Simulation summary

* ice VIII (H2O): DFT (r2SCAN) (remark: doubtful: it includes the strain energy of another functional's geometry) energy per atom referenced to the C2221 structure -35.94 meV/atom
* BiSeI in No. 62, -0.8% strain applied along the [010] axis: DFT (LDA) electron band mass 0.24 m0
* In4AlAs5 in R3m: MACE-MPA-0 (machine-learned potential) bulk elastic modulus 55 GPa
* SiGe in C2/m: GLLB-SC (remark: doubtful) electron band mass 0.30 m0
* W2GeSi3 in No. 12, +1.5% [100] uniaxial strain, lateral dimensions fixed: RPBE density of states within about 0.4 eV of the Fermi energy 0.173 states/eV per atom
* WCS in No. 12: PET-MAD-S 1.6 (machine-learned potential) (remark: without LO-TO splitting) highest Γ-point phonon frequency 923 cm^-1
* D022 TiAl3 in I4/mmm: DFT-PBEsol density of states within about 0.2 eV of the Fermi energy 0.431 states/eV per atom, mean Fermi speed 4.635 10⁵ m/s, direction-averaged ω_p 4.241 eV, Drude plasma frequency for light polarized in the basal plane 4.368 eV, unscreened plasma frequency along c 3.976 eV, direction-averaged resistivity scaling figure of merit (ρ_0λ) 14.44 10⁻¹⁶ Ω m²
* Sr3CrN3 in No. 176, under 5 GPa: SevenNet-l3i5 (machine-learned potential) volume per atom 18 Å3/atom
* AgLi3H8N4 in I-4, -1.5% biaxial strain in the (001) plane: MACE-MPA-0+D3(BJ) (machine-learned potential) volume per atom 9 Å3/atom
* cubic ZnTe, (111) biaxial strain, ε = -1%: hybrid DFT (HSE06) computed E_g (direct) 1.875 eV [experiment: unstrained ZnTe (F-43m): band gap = 2.26 eV]
* β-Ge3N4, (0001) biaxial strain, ε = -3.6%: HSE06@PBE computed E_g (direct) 4.158 eV
* In2BAl3N6 in No. 8: HSE06@PBE computed energy band gap 2.8 eV
* BaAl2HfO6 in No. 146: DFT-PBEsol computed energy band gap 4.2 eV
* RbNaH2O2 in Pm, -2% uniaxial strain along [001]: DFT-PBE computed E_g (direct) 2.510 eV
* YSc2InN4 in No. 47, (100) biaxial strain, ε = +1%: DFT-PBEsol reciprocal of the direction-averaged inverse hole effective mass 0.547 m0, elastic strain energy 2.929 meV/atom, half-trace of the in-plane stress tensor (compression negative) 3.966 GPa
* NbZr2CN2 in No. 156: DFT (r2SCAN) volume per atom 12 Å3/atom